rigid-ion Morse (force field) gives tetragonal SrCu2O2 (#141) (under biaxial strain of +2% in the (001) plane) (remark: doubtful: it relaxed to a cell whose proportions differ from the given one's by over 8%) a volume of 14 Å3/atom.
GGA-PBE gives rhombohedral In7As2Sb5 (#160) a volume of 35 Å3/atom.
HSE gives a 2D sheet of germanium(II) selenide (isotropic in-plane strain of +3%) a conduction band minimum below the vacuum level of 3.4 eV.
PBE+U gives triclinic La5Re3CoO16 (#2) a unit-cell parameter a of 5.689 angstrom, a lattice parameter b of 5.690 angstrom and a lattice parameter c of 10.24 angstrom. Experiment gives it c = 10.172 Å (285 K, powder neutron Rietveld, on the paper's own axes).